formula & space group & system & theory & remark & result & expt. \\
\hline
orthorhombic titanium monosilicide & Cmmm & external pressure of 5 GPa & DFT-PBEsol & without LO-TO splitting & highest phonon wavenumber at q = 0 (without LO–TO splitting) 385 cm^-1 & - \\
rhombohedral Zn2Ca2MgO5 & R3m & - & MACE-MPA-0 (machine-learned potential) & - & enthalpy of formation -2.26 eV atom⁻¹ & - \\
trigonal YLa3O6 & P3m1 & +1% isotropic strain within the (0001) plane & AM05 & - & CBM effective mass 1.21 mₑ & - \\
FeV3O6F2 & Amm2 & - & PBE+U & - & lattice parameter a 12.07 Å; b 6.409 Å; c-axis lattice parameter 6.870 Å & - \\
tetragonal NiCo2Fe3 & P4/mmm & uniaxial strain ε = +2% along [001] & EAM (force field) & - & volume 11.4 Å3/atom & - \\
trigonal WTa5N6 & P-31m & - & DFT-PBE & - & near-Fermi-level density of states (DOS, window half-width ≈ 0.4 eV) 0.294 states/eV per atom & - \\
lead diiodide & - & 2D slab & DFT-r2SCAN & - & CBM depth below vacuum 3.76 eV & - \\
hexagonal TaRuCN & P63mc & - & DFT-r2SCAN & - & crystallographic density D_x 10.17 g/cm^3; mean NN distance 2.023 Å; lattice parameter a 3.167 Å; c-axis lattice parameter 11.58 Å; average Ta-site bond length (6 nearest neighbors) 2.229 Å & - \\
hcp Ni & P63/mmc & - & DFT-PBEsol & - & near-Fermi-level density of states (DOS, window half-width ≈ 0.2 eV) 2.066 states/eV per atom; spin polarization near the Fermi level -83.15 %; largest atomic spin magnetic moment 0.676 Bohr magnetons & Ni (fcc, Fm-3m): ordered moment 0.6 μB (for Ni, 0 K, neutron diffraction) \\
monoclinic Cu5MgO6 & Cm & - & DFT-PBE & - & calculated bandgap energy 0.00 eV & - \\
Co2Ge & Pnma & - & SCAN & - & near-Fermi-level density of states (DOS, window half-width ≈ 0.4 eV) 0.694 states/eV per atom; spin polarization near the Fermi level -39.21 %; largest atomic spin magnetic moment 1.214 Bohr magnetons & - \\
hexagonal ordered Hf0.5Zr0.5N & P-6m2 & - & WC & doubtful & Fermi-surface average of v_F 4.692 10⁵ m/s & - \\
rhombohedral bismuth(III) telluride & R-3m & +1.5% isotropic strain within the (0001) plane & PBE+D3(BJ) & - & energy difference ΔE with respect to the unstrained lattice 2.668 meV/atom; ⟨σ_∥⟩ (tension positive) 0.891 GPa & - \\
trigonal magnesium orthogermanate & P-3m1 & uniaxial strain ε = -1.6% along [11-20] & r2SCAN+D3(BJ) & - & calculated bandgap energy 4.28 eV & Mg2GeO4 (spinel, Fd-3m): optical gap 5.1 eV (film, spectroscopic ellipsometry) \\
2H-Si0.5Ge0.5 & - & [11-20] axis strained by +2.4%, remaining dimensions unchanged & Tersoff (force field) & - & energy difference ΔE with respect to the unstrained lattice 6.213 meV/atom; uniaxial stress σ (positive in tension) 3.859 GPa & - \\
tetragonal TiAlPbLaO6 & P4/nmm & - & DFT (LDA) & doubtful: it includes the strain energy of another functional's geometry & energy difference ΔE with respect to the F-43m ordered configuration 8.839 meV/atom & - \\
Heusler InCu2Lu & - & - & DFT-r2SCAN & without LO-TO splitting & highest phonon wavenumber at q = 0 (without LO–TO splitting) 162 cm^-1 & - \\
anatase-type ZrO2 & I41/amd & +3% biaxial strain in the (001) plane & DFT-PBEsol & - & out-of-plane strain normal to (001) -3.534 % & - \\
RuNiAl2 & P4/mmm & -2% biaxial strain in the (001) plane & DFT-PBEsol & without LO-TO splitting & highest phonon wavenumber at q = 0 (without LO–TO splitting) 379 cm^-1 & - \\
gamma-TiCu & P4/nmm & - & SevenNet-l3i5 (machine-learned potential) & - & volume 14.4 Å3/atom & volume 14.22 Å³/atom (diffraction) \\
wurtzite gallium(III) phosphide & - & external pressure of 2 GPa & vdW-DF-cx & - & volume 20.3 Å3/atom & GaP (F-43m) at ambient pressure: volume 20.24 Å³/atom (diffraction) \\
Al2Ti5C3 MAX phase & - & - & DFT-PBEsol & - & near-Fermi-level density of states (DOS, window half-width ≈ 0.2 eV) 0.333 states/eV per atom & - \\
rhombohedral NbY & R-3m & - & DFT-PBEsol & - & enthalpy of formation 0.49 eV atom⁻¹ & - \\
AgGaO2 & R-3m & on the lattice of AgInO2 & optB88-vdW & - & elastic stiffness coefficient c44 25.46 GPa; Poisson's ratio (Voigt–Reuss–Hill average) 0.348 & - \\